{"compound": "Sn4As3", "space_group": "R-3m", "method": "r²SCAN+rVV10", "compression modulus [GPa]": 55}
{"compound": "orthorhombic strontium orthostannate (Sr2SnO4)", "space_group": "Cmce", "method": "HSE06", "remark": "without LO-TO splitting", "top zone-centre optical mode [cm⁻¹]": 768}
{"compound": "monoclinic O4SnZr", "space_group": "P2/c", "method": "PBEsol", "shear modulus [GPa]": 72, "elastic modulus (E) [GPa]": 189}
{"compound": "monoclinic magnesium metaborate (MgB2O4)", "space_group": "C2/c", "system": "temperature: 300, mass of: Mg, mass: 50.9", "method": "Boltzmann equation in PET-MAD, on a structure that the potential relaxed and DFT didn't, with Mg's mass set to 50.9", "average lattice thermal conductivity at 300 K from the Boltzmann transport equation (machine-learned potential, mass of one element changed) [W/(m K)]": 12.73, "phonon thermal conductivity κph in the best heat-conducting direction at 300 K with the mass of one atomic species altered (Boltzmann transport, machine learning interatomic potential) [W/(m K)]": 17.87, "phonon thermal conductivity κph in the lowest-κ direction at 300 K, from the Boltzmann equation with an ML potential and a modified mass for one element [W/(m K)]": 7.76, "MLIP-BTE phonon thermal conductivity anisotropy factor (highest/lowest direction) at 300 K with one element's atomic mass modified": 2.30, "directionally averaged lattice thermal conductivity of the isotopically pure crystal at 300 K from the Boltzmann transport equation using a machine-learned interatomic potential, with a modified mass for one element [W/(m K)]": 13.19, "MLIP-BTE average phonon linewidth normalized by frequency at 300 K with mass substitution on one element [%]": 1.12}
{"compound": "orthorhombic Gd2Ni2Pb", "space_group": "Cmmm", "method": "r2SCAN", "shear modulus [GPa]": 31, "elastic modulus (E) [GPa]": 83}
{"compound": "Ti4WC5", "space_group": "I4/m", "method": "r2SCAN", "compression modulus [GPa]": 292}
{"compound": "orthorhombic Se5Th2", "space_group": "Pbcn", "method": "r²SCAN+rVV10", "atomic volume [Å3/atom]": 24.4, "measured": "volume 24.07 Å³/atom (diffraction)"}
{"compound": "orthorhombic In4IrLa", "space_group": "Cmcm", "method": "r²SCAN+rVV10", "width of the hyperbolic energy window [eV]": 0.00, "chroma in the L*a*b* color space": 3, "L* value": 79.5, "CIE a*": 2, "CIELAB yellow-blue coordinate b*": 2, "lowest plasma energy Ep over electric-field directions [eV]": 3.07}